Calculated properties

| Formula | System | Functional | Remark | Highest-frequency Γ mode without LO–TO splitting [cm-1] | lab value |
|---|---|---|---|---|---|
| 2H-tungsten(IV) selenide | -0.75% biaxial strain in the (0001) plane | rev-vdW-DF2 | without LO-TO splitting | 302 | unstrained WSe2 (P63/mmc): highest zone-centre phonon = 310 cm⁻¹ (resonant Raman scattering) |
| trigonal K3NaCr2O8 | at 6 GPa | PET-OMAD-S (machine-learned potential) | without LO-TO splitting | 1001 | K3NaCr2O8 (P-3m1) at ambient pressure: highest zone-centre phonon = 943.5 cm⁻¹ (powder, 297 K, infrared absorption) |